Simulation summary

| formula | space group | system | lab value | functional | magnetic moment per atom [Bohr magnetons per atom] |
|---|---|---|---|---|---|
| tetragonal Ba₂NiGe₂O₇ | P4̄2₁m | - | - | DFT (r2SCAN) | 0.17 |
| cubic Co₃Si | Pm3̄m | FM state | - | hybrid DFT (HSE06) | 1.28 |
| Mn4Ir2Co | R-3m | on the lattice of Ti4Ir2Co | - | DFT (r2SCAN) | 2.63 |
| L12 Fe₃Ga | - | +1.5% uniaxial strain parallel to [111] | - | optPBE-vdW | 1.74 |
| tetragonal Mn₆GaGe | P4/mmm | under biaxial strain of +2% in the (100) plane | - | r2SCAN+rVV10 | 0.46 |
| rhombohedral RaMoF₆ | R3̄m | under biaxial strain of -2% in the (112̄0) plane | - | mBEEF | 0.25 |
| monoclinic LiFeI₄ | P2/m | ferromagnetic (010) sheets with alternating magnetization | - | optB88-vdW+SOC | 0.00 |
| trigonal Rh₄NiCu | P3m1 | -1.6% uniaxial strain parallel to [0001] | - | SCAN+rVV10 | 0.37 |
| cubic CoPd | Pm3̄m | - | CoPd (phase not stated): saturation moment per atom = 1.16 μB | SCAN | 1.16 |
| orthorhombic Pt₂Ni₃CoAl₆ | Amm2 | - | - | PBEsol+SOC | 0.04 |
| trigonal Mn₂GeBr₆ | P3̄1m | P3̄1m ordering, 33% unlike pairs | - | DFT (LDA) | 1.11 |
| orthorhombic YCo₂In | Pmma | - | - | AM05 | 0.63 |
| cubic Ti₄Pt₇Ge₆ | Im3̄m | under an applied pressure of 2.5 GPa | - | DFT (r2SCAN) | 0.36 |
| cubic CrFe₃Te₄ | P4̄3m | (001) plane strained biaxially by -3%, remaining dimensions unchanged | - | DFT (LDA) | 0.83 |
| orthorhombic ZrCrSb | Pnma | +1.6% uniaxial strain parallel to [010] | - | PBEsol+U | 0.00 |
| cubic FeIr₃ | Pm3̄m | under biaxial strain of +2.25% in the (111) plane | - | PBEsol+SOC | 0.00 |
| tetragonal Sr₂IrO₄ | P4/mmm | (100) plane strained biaxially by -3%, remaining dimensions unchanged | unstrained Sr2IrO4 (I41/acd): saturation moment per atom = 0.02 μB (weak ferromagnetic moment from spin canting, approximate) | DFT (r2SCAN) | 0.00 |
| Fe2Pd6CuAg | Cm | - | - | DFT-PBEsol | 0.74 |
| Ni6PdCo | P4/mmm | - | - | DFT-PBEsol | 0.72 |
| tetragonal Fe₃CoPt₄ | P4/mmm | - | - | DFT-PBEsol | 1.48 |
| Pt2FePd | Imm2 | on the lattice of Pt2FeCo | - | DFT (r2SCAN) | 1.03 |
| orthorhombic Cr₂O₃ | Immm | spiral magnetic structure, 120° turn angle | - | DFT (r2SCAN) | 0.00 |
| cubic VCo | Pm3̄m | +1.5% uniaxial strain parallel to [111] | - | DFT-PBEsol | 0.93 |
| BeMnTe2 | I-42d | - | - | TASK | 0.00 |
| Cu4O3 | I41/amd | -0.75% uniaxial strain along [100] | - | DFT-PBEsol | 0.13 |
| PtFe6Ni7 | P4/mmm | - | - | DFT (r2SCAN) | 1.59 |
| hexagonal VS | P6₃mc | FM configuration | - | DFT (r2SCAN) | 1.50 |
| monoclinic CoNb₂O₆ | C2/m | - | - | hybrid DFT (HSE06) | 0.33 |
| U4ReOsAl6 | P-3m1 | +4.5% uniaxial strain along [0001] | - | DFT-PBEsol | 0.67 |
| tetragonal UMn₂Ge₂ | I4/mmm | under biaxial strain of +2.4% in the (001) plane | UMn2Ge2 (I4/mmm): net moment = 1.2 μB/atom (roughly, at a low temperature, by pulsed-field magnetisation, on a single crystal) | DFT-PBEsol | 1.12 |
| monoclinic Sr₂FeCuO₄ | C2/m | - | - | AK13 | 0.00 |
| tetragonal Co₂Pd₂Fe | I4mm | - | - | r2SCAN+SOC | 1.46 |